Calculated properties

r2SCAN+U predicts that AgMoF4 in I41md has a maximal altermagnetic spin-splitting energy of 0.21 eV, a mean altermagnetic band splitting of 0.035 eV and a stabilization energy of the best altermagnetic state over the best non-altermagnetic state of 5.5 meV per magnetic atom.
r2SCAN+U gives CaMn3Si4O12 in Im-3 a V/N of 8.8 A^3/atom.
r2SCAN+U gives YBiCr2O8 in F222 a relative volume change on filling with lithium of 3.8 %, a V_avg for Li intercalation of 2.67 V, an average Li binding energy at interstitial sites of 2.67 eV per atom, an incorporated Li content x (atoms/f.u.) of 1 and an energy above competing phases after full Li insertion of 110 meV/atom.
HSE06 hybrid DFT gives KAl(SO₄)₂ in P3̄m1 a magnetic moment per atom of 0.00 Bohr magnetons per atom.
r2SCAN meta-GGA predicts that Na₂Cu₂ZnSe₃ in P6₃mc has a modulus of elasticity in shear of 19 GPa and an elastic modulus of 48 GPa.
r2SCAN meta-GGA predicts that MnNi₄Sn in F4̄3m has a magnetic moment per atom of 0.93 Bohr magnetons per atom.
r2SCAN+U predicts that BiCrO₃ in R3c has a maximum on-site magnetic moment of 2.40 Bohr magnetons, a saturation magnetic polarisation J_s of 0.00 T and an energy gain of the FM state over the most stable alternative spin configuration of -17 meV per magnetic atom. In experiments on BiCrO3 (C2/c), the saturation moment per atom is 0.01 μB (in a saturating field, approximate weak net moment of antiferromagnet, below 120 K). In experiments on BiCrO3 (monoclinic distorted perovskite, C2/c), the ordered moment is 2.55 μB (powder, for Cr, neutron diffraction).
r2SCAN meta-GGA predicts that Rb₃LaF₆ in R3 has a ΔE vs. competing phases of 51 meV/atom.
GGA-PBE gives MoCr₂C₂ in Pnma a density of 7.81 g/cm^3, a ΔE vs. competing phases of 32 meV/atom, a crystal binding energy relative to isolated atoms of 6.14 eV per atom and an electronic DOS g(E_F) of 0.55 per eV per atom.
GGA-PBE predicts that LuIrSn in P6̄2m has a V/N of 20.6 A^3/atom.
a learned potential, harmonic, on a structure that the potential relaxed and DFT didn't predicts that Cs₂Se in Fm3̄m has a minimum optical mode frequency at Γ from a machine-learning force field (MLFF, imaginary modes negative) of 62 1/cm, a highest zone-centre mode wavenumber from an ML force field neglecting LO/TO splitting of 98 1/cm, a MLIP-predicted frequency of the softest cell-doubling mode (negative for an unstable mode) of 30 1/cm, a MLIP minimum phonon frequency ω_min (negative if imaginary, otherwise 0) of 0 1/cm, a phonon ω_max (MLIP) of 126 1/cm and an average phonon frequency from a machine-learning interatomic potential of 67 1/cm.
r2SCAN meta-GGA predicts that NaAgBr₂ in P4/mmm has a calculated minimum direct band gap of 3.26 eV.
r2SCAN linear response, Monte Carlo gives VPS₃ in R3̄ a linear-response Néel temperature T_N of 360 K.
r2SCAN meta-GGA predicts that KAgS in P4/nmm has a V/N of 23.6 A^3/atom.
r2SCAN meta-GGA gives Sc₂Ti₂As₃ in I2₁3 a density of 5.52 g/cm^3, a ΔE vs. competing phases of 165 meV/atom, a crystal binding energy relative to isolated atoms of 4.87 eV per atom and an electronic DOS g(E_F) of 0.74 per eV per atom.
GGA-PBE gives CdMnO₃ in Fd3̄m a maximum on-site magnetic moment of 2.35 Bohr magnetons, a saturation magnetic polarisation J_s of 0.00 T and an energy gain of the FM state over the most stable alternative spin configuration of -9 meV per magnetic atom.
r2SCAN+rVV10 predicts that KLi₂WO₃F₃ in P3 has a V/N of 14.1 A^3/atom.
r2SCAN+rVV10 gives Li6BiH2I in P63/mmc a ΔE_f of -0.66 eV per atom.
r2SCAN+rVV10 predicts that La₂ThSnS₃ in Cc has a V/N of 25.3 A^3/atom.
r2SCAN meta-GGA gives MnCoAs in F-43m a maximum on-site magnetic moment of 3.45 Bohr magnetons, a saturation magnetic polarisation J_s of 0.82 T, an unsigned degree of spin polarisation at E_F of 98 % and an energy gain of the FM state over the most stable alternative spin configuration of 106 meV per magnetic atom.
a study of an altermagnet's splitting in HSE06 (with r2SCAN's k-mesh correction) predicts that Mn₂O(SO₄) in I4₁/amd (remark: from a coarse k-mesh) has an average altermagnetic splitting ⟨ΔE⟩ from HSE06 of 0.063 eV.
GGA-PBE gives CsNbCl₆ in P3̄1c a density of 2.19 g/cm^3, a ΔE vs. competing phases of 14 meV/atom and a crystal binding energy relative to isolated atoms of 3.59 eV per atom.
r2SCAN meta-GGA gives L10 Ni₂FeGa in I4/mmm a maximum on-site magnetic moment of 3.11 Bohr magnetons, a saturation magnetic polarisation J_s of 1.04 T, an unsigned degree of spin polarisation at E_F of 71 % and an energy gain of the FM state over the most stable alternative spin configuration of 13 meV per magnetic atom. When Ni2FeGa (orthorhombic martensite) is measured, the saturation moment per atom is 0.792 μB (5 K).
r2SCAN+D4 gives C₈H₆O₄S₂ in P1̄ a density of 1.77 g/cm^3 and a ΔE vs. competing phases of 170 meV/atom.